formula, space group, case, method, remark, result, experimental value
monoclinic Pb2Ge2SeSTe2, Pm, -, PET-MAD-S 1.6 (machine-learned potential), -, G_VRH 12.42 GPa; aggregate Young's modulus Y (VRH) 30.74 GPa; Poisson's ratio (Voigt–Reuss–Hill average) 0.237; longitudinal sound velocity v_l (polycrystalline) 2.349 km/s; aggregate shear-wave velocity V_S 1.378 km/s; Debye temperature from elastic constants 147.4 K, -
tetragonal NiFe2ZnN, P4/mmm, -, hybrid DFT (HSE06), -, net magnetization 1.07 μB/atom, -
trigonal YHfSbO6, P312, -, DFT (r2SCAN), -, ε_s 15.1, -
tetragonal YNi2B2C, I4/mmm, +2.4% biaxial strain in the (100) plane, TASK, -, density of electronic states g(E) within roughly 0.2 eV on either side of the Fermi level 0.491 states/eV per atom, -
Sn2SeTe, P4/nmm, on the lattice of Pb2SeTe, hybrid DFT (HSE06), -, computed minimum direct band gap 0.558 eV, -
monoclinic RaSnCl5F, Cm, -, DFT (PBEsol), -, one-third of the trace of the high-frequency dielectric tensor 3.291; polarization-averaged long-wavelength refractive index 1.814, -
tetragonal YTaO4, I41/amd, -, hybrid DFT (HSE06), -, computed minimum direct band gap 6.024 eV, "YTaO4 (C2/c): optical gap 5.0 eV (single crystal, absorption edge from Tauc plots of polarized transmittance)"
hexagonal BaAu, P63/mmc, -, hybrid DFT (HSE06), -, Debye temperature from elastic constants 136.3 K, -
trigonal Nb4TaMo, P-3m1, -, DFT (r2SCAN), -, "density of electronic states g(E) within roughly 0.2 eV on either side of the Fermi level 1.186 states/eV per atom; Drude ħω_p (rms average over x, y and z) 7.200 eV; Drude plasma frequency for light polarized in the basal plane 7.243 eV; Drude plasma energy ħω_p along the c axis 7.111 eV; mean ρ_0 × λ over crystal directions 5.726 10⁻¹⁶ Ω m²; in-plane ρ_0 × λ (⊥ c) 5.678 10⁻¹⁶ Ω m²", -
cubic InB3N4, P-43m, at 12 GPa, DFT (PBEsol), -, mean atomic volume 7.7 A^3/atom, -
δ′-NbN, P63/mmc, +0.5% biaxial strain in the (11-20) plane, hybrid DFT (HSE06), -, softest optical mode frequency at q = 0 (negative if unstable) 177.0 cm-1, -
orthorhombic Sr2RuRhFe2Si4, C222, -, DFT (r2SCAN), without LO-TO splitting, top zone-centre optical mode 443 cm-1, -
β-As2Te3, R-3m, -1.5% uniaxial strain along [0001], rVV10, -, mean atomic volume 29.3 A^3/atom, unstrained As2Te3 (C2/m): volume 28.45 Å³/atom (diffraction)
MnSe, Cmc21, -, DFT (r2SCAN), -, net magnetization 0.00 μB/atom, -
BaMg2InGa, I4mm, -, DFT (r2SCAN), -, "density of electronic states g(E) within roughly 0.2 eV on either side of the Fermi level 0.461 states/eV per atom; Drude ħω_p (rms average over x, y and z) 4.549 eV; Drude plasma frequency for light polarized in the basal plane 4.157 eV; Drude plasma energy ħω_p along the c axis 5.247 eV; mean ρ_0 × λ over crystal directions 17.96 10⁻¹⁶ Ω m²; in-plane ρ_0 × λ (⊥ c) 20.35 10⁻¹⁶ Ω m²", -
rhombohedral VS2, R3m, -, rVV10, -, net magnetization 0.28 μB/atom, -